Calculated properties

Task: estimate the HISS result for Pt3Pd5 (space group R-3m).
Answer: calculated bandgap 0.00 eV

Q: What does HSE06 give for KAsF4 (space group C2) (-0.75% biaxial strain in the (001) plane)?
A: The calculated direct band gap is 6.485 eV.

Task: estimate the r2SCAN result for TaWMo2As4 (space group Pmm2).
Answer: electron-phonon coupling strength λ 0.317 and mean free path l_e of conduction electrons at 300 K 6.258 nm

Q: What does PBEsol give for BaMg2O3 (space group Immm) (remark: without LO-TO splitting)?
A: The top zone-centre optical mode is 518 1/cm.

Q: What does SevenNet-0 (machine-learned potential) give for open-framework Si (Si24) (space group Cmcm) (+0.5% biaxial strain in the (010) plane)?
A: The total energy per atom referenced to zero strain is 0.389 meV per atom and the mean biaxial stress (tension positive) is 0.569 GPa.

Q: What does PBEsol give for SrPt2SiAl (space group I-4m2) (on the lattice of SrPt2GaAl)?
A: The DOS within ~0.2 eV of E_F is 0.477 states/eV per atom, the unscreened plasma energy averaged over polarisation directions is 5.562 eV, the in-plane Drude plasma frequency is 6.390 eV, the Drude ħω_p (c-axis component) is 3.339 eV, the mean ρ_0 × λ over crystal directions is 11.28 10⁻¹⁶ Ω m² and the ρ_0λ within the basal plane is 8.591 10⁻¹⁶ Ω m².

Measurements on BNbO4 (I41/amd) find a volume of 8.81 Å³/atom (diffraction).
Task: estimate the MS0 result for BNbO4 (space group F-43m).
Answer: atomic volume 18.1 A^3/atom

Task: estimate the PBEsol result for Mg3STe2 (space group Imm2).
Answer: static dielectric constant ε_0 7.9

Task: estimate the r2SCAN result for Li2Zn2AsP (space group Cm) (+1.2% uniaxial strain along [100]).
Answer: d_max from Zn to its first coordination shell 3.084 Å and average strain perpendicular to the loading direction -0.204 %

Q: What does PET-OMat-S (machine-learned potential) give for AuCu4Pd (space group F-43m) (remark: without LO-TO splitting)?
A: The top zone-centre optical mode is 347 1/cm.

Q: What does r²SCAN+D3(BJ) give for Ca2SCl2 (space group P-3m1)?
A: The atomic volume is 25.4 A^3/atom.

Task: estimate the evGW0@r²SCAN result for Zr2TiGeO8 (space group C222).
Answer: calculated direct band gap 5.369 eV

Task: estimate the HSE06 result for CuTl2PSe2 (space group I-4m2).
Answer: atomic volume 26.3 A^3/atom

Task: estimate the LDA result for LaZn3Al (space group I4mm).
Answer: atomic volume 18.6 A^3/atom

Q: What does HISS give for Cu2CdSiSeSTe2 (space group P1)?
A: The calculated bandgap is 2.00 eV.

Q: What does PBEsol give for ScRhPtIn (space group I-4m2)?
A: The DOS within ~0.2 eV of E_F is 0.284 states/eV per atom, the avg. Fermi velocity v_F is 7.094 10⁵ m/s, the polycrystalline shear modulus in the Voigt-Reuss-Hill approximation is 69.30 GPa, the Young's modulus (Voigt–Reuss–Hill average) is 182.7 GPa, the C11 is 229.1 GPa and the C12 is 119.9 GPa.

Q: What does r2SCAN give for CsYTe2 (space group R3m)?
A: The electron effective mass is 0.52 m_0.

Task: estimate the r2SCAN result for Hf2GaAl (space group Fm-3m).
Answer: atomic volume 18.5 A^3/atom

Task: estimate the HSE06 result for Al8P5Sb3 (space group Pm) (+2.25% biaxial strain in the (010) plane) (remark: without LO-TO splitting).
Answer: top zone-centre optical mode 436 1/cm

Q: What does PBEsol give for EuC2 (europium dicarbide) (space group I4/mmm) (+2% biaxial strain in the (001) plane)?
A: The maximum site-projected spin moment is 6.520 μB, the total energy per atom referenced to zero strain is 6.087 meV per atom and the mean biaxial stress (tension positive) is 2.989 GPa.

Q: What does PBEsol give for MgZn2Cd3Se3Te3 (space group Cm)?
A: The incompressibility is 46 GPa.

In experiments on unstrained MoTe2 (P63/mmc), the volume is 24.96 Å³/atom (diffraction).
Q: What does r²SCAN+rVV10 give for alpha-molybdenum(IV) telluride (-1% uniaxial strain along [0001])?
A: The atomic volume is 25.6 A^3/atom.

Task: estimate the LDA result for B8 magnesium telluride (+3% biaxial strain in the (11-20) plane).
Answer: total energy per atom referenced to zero strain 12.99 meV per atom and mean biaxial stress (tension positive) 2.643 GPa

Q: What does optB88-vdW give for Cd4Hg3S6Se (space group R3m) (remark: doubtful: it includes the strain energy of another functional's geometry)?
A: The formation energy per atom is -0.52 eV atom⁻¹.